DFT results

When ordered AgIn$_{0.5}$Ga$_{0.5}$Se$_{0.5}$Te$_{1.5}$ (No. 1) (under 6 GPa pressure) is calculated with PET-OMat-S (machine-learned potential) (remark: without LO-TO splitting), the highest phonon wavenumber at q = 0 (without LO–TO splitting) is 251 cm-1. When In3GaN2As2 (Cm) (-1% biaxial strain in the (010) plane) is calculated with DFT-PBEsol, the lowest zone-centre optic mode frequency (negative when imaginary) is 41.11 cm-1. We ran OFR2 on FeB2 (P63/mmc) and found that its V/N is 7.5 Å³ per atom. In experiments on FeB2 (P6/mmm), the volume is 8.12 Å³/atom (diffraction). We ran PBEsol+D3 on Ag2SiS3 (Cc) and found that its V/N is 19.9 Å³ per atom.